Computed values

| Crystal | Symmetry | Case | Functional | Remark | Result | expt. |
|---|---|---|---|---|---|---|
| wurtzite ZnSe | - | - | GGA-PBEsol | - | mean atomic volume 22 Å³ per atom | volume 22.39 Å³/atom (diffraction) |
| monoclinic La$_4$Al$_3$In | C2/m, No. 12 | - | PET-OMAD-S (machine-learned potential) | - | isotropic shear modulus μ (Hill approximation) 33.24 GPa; isotropic Young's modulus in the Voigt–Reuss–Hill (VRH) scheme 82.82 GPa; Poisson's ratio (Voigt–Reuss–Hill average) 0.246; longitudinal wave velocity of the polycrystalline aggregate 4.063 km s⁻¹; polycrystalline shear wave velocity 2.359 km s⁻¹; Debye temperature from elastic wave velocities 262.7 K | - |
| monoclinic WVS4 | Cm | - | PBEsol+DMFT | - | highest long-lived on-site d-electron moment in the paramagnetic (PM) phase 0.279 μ_B; maximum equal-time d-shell moment 1.797 μ_B; quasiparticle mass enhancement 1.209 | - |
| VPt3 | P63/mmc | - | HSE | - | net magnetization 0.3 Bohr magnetons per atom | VPt3 (Cu3Au type, Pm-3m): saturation moment per atom 0.0253 μB (atomically ordered) |
| monoclinic BClBrI | P2$_1$/m, No. 11 | (010) in-plane biaxial strain of +1% | rev-vdW-DF2 | - | mean atomic volume 32 Å³ per atom | - |
| PbGe3 | P-4m2 | on the lattice of SnGe3 | r²SCAN | without LO-TO splitting | top zone-centre optical mode 264 1/cm | - |
| rhombohedral HfZrMoSe$_6$ | R3, No. 146 | - | HSE06+D3(BJ) | - | D(E) averaged from about 0.2 eV below to about 0.2 eV above E$_F$ 0.179 states/eV per atom; spin polarisation in the vicinity of the Fermi level 83.84 %; maximum local spin moment 1.910 μ_B | - |
| orthorhombic TiCr$_2$NbO$_8$ | C222, No. 21 | at a pressure of 1.5 GPa | r²SCAN | - | theoretical bandgap 0.0 eV | - |
| W2MoSiC4 | P3m1 | P3m1 order with 40% unlike pairs | OFR2 | doubtful: it includes the strain energy of another functional's geometry | relative energy vs. the P3m1 ordering with 20% heteroatomic pairs -0.242 meV atom⁻¹ | - |
| Fe3S4 | R-3m | on the lattice of Bi3S4 | HSE | - | theoretical bandgap 0.0 eV | - |
| layered LiCrO$_2$ | R-3m, No. 166 | antiferromagnetic order between adjacent (10-11) planes | GGA-PBEsol | - | net magnetization 0.0 Bohr magnetons per atom | - |
| rhombohedral As$_4$Te$_2$S | R-3m, No. 166 | - | PET-OMat-S+D3(BJ) (machine-learned potential) | doubtful: it relaxed to a cell whose proportions differ from the given one's by over 8% | lowest zone-center optical phonon frequency (negative if imaginary) 49.55 1/cm | - |
| triclinic C$_6$H$_{12}$N$_2$O$_8$ | P-1, No. 2 | at a pressure of 6 GPa | r²SCAN+D3(BJ)-ATM | - | reciprocal of the direction-averaged inverse hole effective mass 1.870 m₀ | - |
| monoclinic AgCuO | P2$_1$/m, No. 11 | - | WC | - | theoretical minimum direct band gap 0.391 eV | - |
| orthorhombic W$_3$VSi$_8$ | Cmmm, No. 65 | - | MACE-MPA-0 (machine-learned potential) | - | isotropic shear modulus μ (Hill approximation) 173.9 GPa; isotropic Young's modulus in the Voigt–Reuss–Hill (VRH) scheme 429.9 GPa; Poisson's ratio (Voigt–Reuss–Hill average) 0.236; longitudinal wave velocity of the polycrystalline aggregate 7.667 km s⁻¹; polycrystalline shear wave velocity 4.507 km s⁻¹; Debye temperature from elastic wave velocities 626.6 K | - |
| Zr8Co2N | C2/m | - | MS1 | doubtful: the average over energy may be far from the value at the Fermi level itself, and can even change the other way | D(E) averaged from about 0.4 eV below to about 0.4 eV above E$_F$ 0.917 states/eV per atom | - |
| Rb2K2CdBi2 | R-3m | +2% biaxial strain in the (10-10) plane | GGA-PBEsol | - | mean atomic volume 49 Å³ per atom | - |
| tetragonal LiHg$_2$TlTe$_4$ | I-42m, No. 121 | - | GGA-PBEsol | doubtful: the gap is so narrow that the bands may be crossed or inverted | theoretical minimum direct band gap 0.121 eV | - |
| trigonal Cd$_2$Al$_2$O$_4$Se | P-3m1, No. 164 | - | PBEsol+D3(BJ) | - | D(E) averaged from about 0.2 eV below to about 0.2 eV above E$_F$ 0.090 states/eV per atom | - |
| InPbSb | P63mc | on the lattice of InSnSb | HSE | - | theoretical bandgap 0.0 eV | - |
| zincblende BeTe | - | +1.2% [110] uniaxial strain | GAM | - | electron band mass 0.42 m₀ | - |
| orthorhombic SiCoGe | Pnma, No. 62 | - | r²SCAN-L | - | D(E) averaged from about 0.4 eV below to about 0.4 eV above E$_F$ 0.595 states/eV per atom | - |
| cubic TlPtF$_3$ | Pm-3m, No. 221 | - | BLYP | - | mean atomic volume 18 Å³ per atom | - |
| orthorhombic PbH$_3$Br | Cmc2$_1$, No. 36 | at a pressure of 5 GPa | DFT-LDA | - | mean atomic volume 14 Å³ per atom | - |